{"compound": "zinc-blende BeSe", "space_group": "F-43m", "method": "PET-MAD-S 1.6+D3(BJ) (machine-learned potential)", "mean atomic volume [Å^3/atom]": 17}
{"compound": "tetragonal HfZrSi2O8", "space_group": "I-4m2", "method": "PET-OMAD-S (machine-learned potential)", "mean atomic volume [Å^3/atom]": 11}
{"compound": "AuGa2", "space_group": "Fm-3m", "system": "+1.5% uniaxial strain along [001]", "method": "PBE+D4", "mean atomic volume [Å^3/atom]": 19, "expt.": "unstrained AuGa2 (Fm-3m): volume 18.57 Å³/atom (diffraction)"}
{"compound": "α-MoB2", "system": "15 GPa", "method": "PET-OMAD-S (machine-learned potential)", "mean atomic volume [Å^3/atom]": 8, "expt.": "MoB2 (P6/mmm) at ambient pressure: volume 8.36 Å³/atom (diffraction)"}
{"compound": "rock salt NaF", "space_group": "Fm-3m", "system": "-3% strain applied along the [110] axis", "method": "r²SCAN+D4", "mean atomic volume [Å^3/atom]": 12, "expt.": "unstrained NaF (Fm-3m): volume 12.49 Å³/atom (341 K, diffraction)"}
{"compound": "wurtzite CdS", "method": "DFT (PBEsol)", "mean atomic volume [Å^3/atom]": 25, "expt.": "volume 25.12 Å³/atom (diffraction)"}
{"compound": "cubic NbTaMo2", "space_group": "Fm-3m", "method": "PET-MAD-S 1.6 (machine-learned potential)", "mean atomic volume [Å^3/atom]": 17}
{"compound": "cubic YB6", "space_group": "Pm-3m", "system": "(001) biaxial strain, ε = +4.5%", "method": "DFT (PBEsol)", "mean atomic volume [Å^3/atom]": 11}